LiTiPb2O6 in R3
functional: PBEsol
near-Fermi-level density of states (DOS, window half-width ≈ 0.2 eV): 0.282 states/eV per atom

TaVO4 in Pmn21, on the lattice of TaNbO4
functional: PBEsol
magnetic moment: 0.3 μ_B/atom

ScTiTa2O8 in P2
functional: HSE06
maximum atom-resolved spin moment: 0.871 μ_B

Li2InBS4 in Fmm2
functional: r2SCAN
computed bandgap energy: 2.1 eV

Ca2In in Cmc21
functional: r2SCAN+rVV10
remark: doubtful: it includes the strain energy of another functional's geometry
ΔEf: -0.3 eV per atom

Ti4Mo3 in C2/m, -3% biaxial strain in the (100) plane
functional: EAM (force field)
V/N: 16 Å3/atom

ScInGa2O6 in Imm2
functional: r2SCANh
V/N: 11 Å3/atom

BaFeO2H in P4/mmm, spins up-up-down
functional: r2SCAN
remark: doubtful
ΔE vs. the FM-start solution: -162.3 meV per Fe atom

FrK2AgAu2As2 in C2/m
functional: r2SCAN0
computed bandgap energy: 2.2 eV

Al6TeSe2S3 in P3m1, on the lattice of Ga6TeSe2S3
functional: HSE06+D3
absorption edge at α = 10 μm⁻¹: 3.409 eV
optical reflectivity at a wavelength of 589 nm: 19.52 %
n(589 nm): 2.583
extinction coefficient κ (λ = 589 nm): 0.000
n(193 nm): 2.503
extinction coefficient κ (λ = 193 nm): 2.210

C4H8N2O2Se in P-1, at 3 GPa
functional: LDA
hole effective mass (harmonic mean over directions): 2.744 mₑ

SiGe4C3 in I-42m, +4.5% biaxial strain in the (100) plane
functional: rSCAN
E_strained − E_unstrained: 46.47 meV per atom
average of the two in-plane principal stresses (tension taken as positive): 11.31 GPa

BrI in Cmcm, -2% biaxial strain in the (001) plane
functional: revPBE0
computed bandgap energy: 3.0 eV

V4Zn4Co in I4/mmm
functional: PBEsol
near-Fermi-level density of states (DOS, window half-width ≈ 0.2 eV): 0.684 states/eV per atom

silicon diselenide (SiSe2) in I4/mcm
functional: PBEsol+D3(BJ)
remark: doubtful: it relaxed to a cell whose proportions differ from the given one's by over 8%
V/N: 27 Å3/atom
measured: SiSe2 (Ibam): volume 28.25 Å³/atom (diffraction)

Co2Pt3Ni2 in R3m
functional: r2SCAN
near-Fermi-level density of states (DOS, window half-width ≈ 0.2 eV): 0.915 states/eV per atom
near-EF spin polarization: -64.27 %
maximum atom-resolved spin moment: 2.030 μ_B